1. NaCaN4 (space group I41/amd): r²SCAN+rVV10 calculated density 2.64 g/cm3, cohesive energy (E_coh) 4.16 eV per atom, density of states at the Fermi level 0.474 per eV per atom
2. Zr5SnSb3 (space group Cmcm, #63): DFT-r2SCAN E_form -0.76 eV per atom
3. LaAlGe (space group I41md): DFT-r2SCAN calculated density 5.60 g/cm3, density of states at the Fermi level 0.11 per eV per atom
4. TiVF6 (space group P2_1/c, #14): r²SCAN+U fit to orders, mean field Curie temperature TC in the mean-field approximation (energy-mapping method) 60 K
5. ordered ThTe0.5Se2.5 (space group Pm, #6): r²SCAN+rVV10 E_form -1.52 eV per atom
6. NaLaCu2P2 (space group P6_3/mmc, #194): DFT-r2SCAN calculated energy gap 0.00 eV
7. CoPd4 (space group I4/m, #87): DFT-r2SCAN average volume per atom 14.4 A^3/atom
8. TlNiCl3 (space group Pm-3m, #221), transition: Néel: r²SCAN+U+rVV10 fit to orders, Monte Carlo T_N (fit to magnetic configurations) 365 K; vs measured: TlNiCl3 (P63/mmc): Néel temperature = 13 K (magnetic susceptibility)
9. (C12H8Cl)Cl (space group P-1, #2): r²SCAN+D4 calculated density 1.58 g/cm3, decomposition energy ΔEd (compound minus competing phases) 249 meV atom⁻¹
10. RaCuScSe3 (space group Cmcm): PET-MAD, harmonic, on a structure that the potential relaxed and DFT didn't minimum optical mode frequency at Γ from a machine-learning force field (MLFF, imaginary modes negative) 41 cm^-1, highest Γ-point phonon frequency without LO-TO splitting (machine-learning potential) 243 cm^-1, lowest phonon frequency at cell-doubling wavevectors from a machine-learning potential (negative if imaginary) 25 cm^-1, wavenumber of the largest imaginary mode from a machine-learned force field (written as negative, 0 if absent) 0 cm^-1, maximum phonon frequency (machine-learning potential) 254 cm^-1, average vibrational frequency calculated with a machine-learned force field 120 cm^-1
11. orthorhombic dicobalt phosphide: DFT-PBE maximum local moment m_max 0.24 Bohr magnetons, μ0M 0.13 T, Fermi-level spin polarization magnitude 43 %, energy of the lowest non-ferromagnetic order relative to the ferromagnetic state 1 meV per magnetic atom
12. TaCo8 (space group I4/mmm, #139): DFT-r2SCAN calculated energy gap 0.00 eV
13. MnMo5O12 (space group P-1): r²SCAN+U calculated density 5.91 g/cm3, decomposition energy ΔEd (compound minus competing phases) 27 meV atom⁻¹, density of states at the Fermi level 0.11 per eV per atom
14. Al2SiO5 (space group P-1, #2): DFT-r2SCAN calculated energy gap 5.73 eV; vs measured: Al2SiO5 (Pnma): band gap = 9.1 eV (single crystal, XPS valence edge plus core-level electron energy loss onset)
15. manganese(II) oxide (MnO) (space group R-3m, #166): DFT-PBE maximum local moment m_max 4.04 Bohr magnetons, μ0M 0.00 T, energy of the lowest non-ferromagnetic order relative to the ferromagnetic state -163 meV per magnetic atom; vs measured: ordered moment = 4.7 μB (NaCl type, rhombohedrally distorted, for Mn)
16. HfNi4Si2 (space group P4_2/mnm, #136): DFT-r2SCAN magnetic moment per atom 0.00 μB/atom
17. BaPbBr4 (space group P4/mmm): r²SCAN+rVV10 average volume per atom 35.0 A^3/atom
18. LaMn2Ni3 (space group P6/mmm, #191): DFT-r2SCAN maximum local moment m_max 3.68 Bohr magnetons, μ0M 1.06 T, Fermi-level spin polarization magnitude 38 %, energy of the lowest non-ferromagnetic order relative to the ferromagnetic state 16 meV per magnetic atom
19. LaMgAl (space group Imma), (110) surface: DFT-r2SCAN E_vac − EF 3.11 eV
20. C2H11P2O2N (space group Cm, #8): r²SCAN+D4 E_form -0.42 eV per atom
21. Tm2In (space group P6_3/mmc, #194): the Hubbard-I limit (on PBEsol, with multiplets scaled to measurement) f-ion oxidation state (Hubbard-I) 3, energy to transfer an electron from the valence band to the f shell (Hubbard-I) 1.3 eV
22. LiEuAs (space group P-62m, #189): DFT-r2SCAN calculated energy gap 0.00 eV
23. Hg2GeO4 (space group Fddd, #70): r²SCAN+rVV10 average volume per atom 14.3 A^3/atom; vs measured: volume = 14.35 Å³/atom (diffraction)
24. Sr2HfTiO6 (space group Fm-3m, #225): r²SCANh magnetic moment per atom 0.00 μB/atom
25. CsW2Cl7 (space group I4/mmm, #139): r²SCAN+U+rVV10 calculated density 5.01 g/cm3, decomposition energy ΔEd (compound minus competing phases) 225 meV atom⁻¹
26. Co3NiH (space group Pm-3m, #221): DFT-PBEsol magnetic moment per atom 1.01 μB/atom
27. Li4Sm3Sn4 (space group Immm, #71): DFT-r2SCAN calculated density 6.20 g/cm3, decomposition energy ΔEd (compound minus competing phases) -18 meV atom⁻¹, density of states at the Fermi level 0.22 per eV per atom
28. KAgTa2O6 (space group R32, #155): DFT-r2SCAN E_form -2.57 eV per atom
29. lutetium oxyfluoride (LuOF) (space group R-3m, #166): HSE06+D3 E_form -4.03 eV per atom
30. Gd2Mg3Au5 (space group I4/m, #87): DFT-PBE E_form -0.71 eV per atom
31. AlZrSe3 (space group P2_1/c, #14): DFT-r2SCAN magnetic moment per atom 0.00 μB/atom
32. Cs(PF6)He2 (space group Fm-3m): r²SCAN0 magnetic moment per atom 0.00 μB/atom